When ordered Ge0.25Si0.75 (P3m1, No. 156) (-1.6% uniaxial strain along [0001]) is calculated with GFN1-xTB (tight binding), the average volume per atom is 22 A^3/atom.

When Co2OS (P-6m2, No. 187) (at 2.5 GPa) is calculated with BLYP, the average volume per atom is 11 A^3/atom.

When PdAu3 (P-6m2, No. 187) is calculated with LDA, the average volume per atom is 16 A^3/atom.

We ran PET-OMat-S (machine-learned potential) on Zr2Ni (I4/mcm, No. 140) and found that its average volume per atom is 18 A^3/atom. In the lab, Zr2Ni (I4/mcm) shows a volume of 18.32 Å³/atom (diffraction).

When cubic AlSb is calculated with PBEsol, the average volume per atom is 29 A^3/atom. In experiments on it, the volume is 28.86 Å³/atom (diffraction).

When double perovskite Cs2AgInF6 (Fm-3m, No. 225) (+1.5% uniaxial strain along [001]) is calculated with PBEsol, the average volume per atom is 18 A^3/atom.

We ran PET-OMAD-S+D3(BJ) (machine-learned potential) on MoCrO6 (Pm) and found that its average volume per atom is 14 A^3/atom.

When Ruddlesden-Popper Sr2TiO4 (I4/mmm) (+2% uniaxial strain along [100]) is calculated with rigid-ion Morse (force field), the average volume per atom is 14 A^3/atom. In the lab, unstrained Sr2TiO4 (I4/mmm) shows a volume of 13.58 Å³/atom (diffraction).

We ran PBE on SmLa (R-3m) (-0.75% uniaxial strain along [1-100]) and found that its average volume per atom is 37 A^3/atom.

We ran PBE on LiMn2N2F2 (Cm, No. 8) (-0.5% biaxial strain in the (001) plane) (remark: not the ground state) and found that its average volume per atom is 12 A^3/atom.

We ran AM05 on Hf5ZrN6 (P-6m2, No. 187) (at 8 GPa) and found that its average volume per atom is 11 A^3/atom.

We ran PBEsol on MoAl4 (Immm, No. 71) (at 2 GPa) and found that its average volume per atom is 17 A^3/atom.

We ran PBEsol on Ta3Si3C5 (Cm, No. 8) and found that its average volume per atom is 10 A^3/atom.

We ran r2SCAN on Ta3SiC4 (P-43m) (+1% uniaxial strain along [001]) and found that its average volume per atom is 13 A^3/atom.

We ran PBE on B2 CoHf (Pm-3m, No. 221) and found that its average volume per atom is 16 A^3/atom. Measurements on it find a volume of 15.84 Å³/atom (diffraction).

When W4S3Te5 (P3m1) is calculated with rVV10, the average volume per atom is 23 A^3/atom.

We ran PET-OMat-S (machine-learned potential) on orthorhombic BaTiO3 (+1.5% uniaxial strain along [010]) and found that its average volume per atom is 14 A^3/atom. Experiment gives unstrained BaTiO3 (Amm2) a volume of 12.85 Å³/atom (diffraction).

When HfN (Fm-3m, No. 225) (at 9 GPa) is calculated with PET-OMat-S (machine-learned potential), the average volume per atom is 11 A^3/atom. Experiment gives HfN (Fm-3m) at ambient pressure a volume of 11.53 Å³/atom (diffraction).

When Sr2BN2Br (R-3m) (-2% biaxial strain in the (0001) plane) is calculated with revPBE+D3(BJ), the average volume per atom is 21 A^3/atom.

When CoIn2 (C2/c) is calculated with PBEsol, the average volume per atom is 18 A^3/atom. In experiments on CoIn2 (Fddd), the volume is 18.46 Å³/atom (diffraction).

When KLaTe2 (R-3m, No. 166) is calculated with MACE-MPA-0 (machine-learned potential), the average volume per atom is 40 A^3/atom. As measured, KLaTe2 (R-3m) has a volume of 38.36 Å³/atom (diffraction).

When Mn3Co2Ni (P4/mmm, No. 123) (+1.6% biaxial strain in the (001) plane) is calculated with PBE, the average volume per atom is 12 A^3/atom.

When KRbSn2O3 (R-3m) is calculated with LDA, the average volume per atom is 21 A^3/atom.

We ran PBEsol on CoMn (P-6m2, No. 187) (remark: doubtful) and found that its average volume per atom is 10 A^3/atom.